Computed values

Task: estimate the hybrid DFT (HSE06) result for LiPdF₅ (C2/c) (wavelength: 193).
Answer: refractive index n at 193 nm from the HSE06 band structure 1.96 and birefringence Δn (λ = 193 nm, HSE06 bands) 0.728

Q: What does DFT (r2SCAN) give for ZnAs₂ (P2₁/c)?
A: The density ρ is 5.12 g/cm3, the energy above the lowest-energy combination of other phases is -91 meV atom⁻¹ and the E_coh per atom is 2.63 eV/atom.
As measured, it has a density of 5.08 g/cm³.

Q: What does a Pourbaix diagram (r2SCAN, with tabulated energies of ions and oxides) give for CaY3O2N2 (C2/m) (pH: 7)?
A: The ΔG_pbx (pH 7, 0.6 V) is 1.71 eV/atom, the fraction of non-O, non-H atoms dissolved or released as gas at pH 7 and 0.6 V is 100 % and the Pilling–Bedworth ratio for the O-containing solids formed at pH 7 and 0.6 V is 0.0.

Q: What does r2SCAN+U+rVV10 give for the (11-1) surface of La3CuO6 (P2/m) (remark: may be polar)?
A: The surface formation energy is 1.24 J/m².

Task: estimate the hybrid DFT (HSE06) result for NH4PbF3 (R3c).
Answer: theoretical smallest valence-to-conduction band separation at the same k-point 5.74 eV

Q: What does r2SCAN+rVV10 give for WSeS (P-6)?
A: The volume is 20.2 Å³ per atom.

Q: What does DFT (r2SCAN) give for Rb₂Ru₂Re₄Te₁₁ (C2/c)?
A: The net spin moment is 0.00 μB per atom.

Q: What does DFT (r2SCAN) give for Hf₃TiAl₃ (P6mm)?
A: The volume is 18.3 Å³ per atom.

Q: What does DFT (r2SCAN) give for Ca₉Pd (P3̄1m)?
A: The polarization contrast in reflectance at 633 nm is 0 points, the mean interband contribution to Im ε between 800 and 2500 nm is 23.3, the average 700–1350 nm optical absorption per particle volume for a small spherical nanoparticle in water is 4.9 μm² per μm³ and the average 400–700 nm optical absorption per particle volume for a small spherical nanoparticle in water is 81.6 μm² per μm³.

Task: estimate the hybrid DFT (HSE06) result for irarsite (IrAsS) (P2₁3).
Answer: theoretical energy band gap 2.45 eV

Task: estimate the DFT (r2SCAN) result for ZrGeO₄ (I4₁/a).
Answer: ε(0) 17.1

Task: estimate the hybrid DFT (HSE06) result for BePtS₂ (P4̄m2).
Answer: theoretical smallest valence-to-conduction band separation at the same k-point 2.30 eV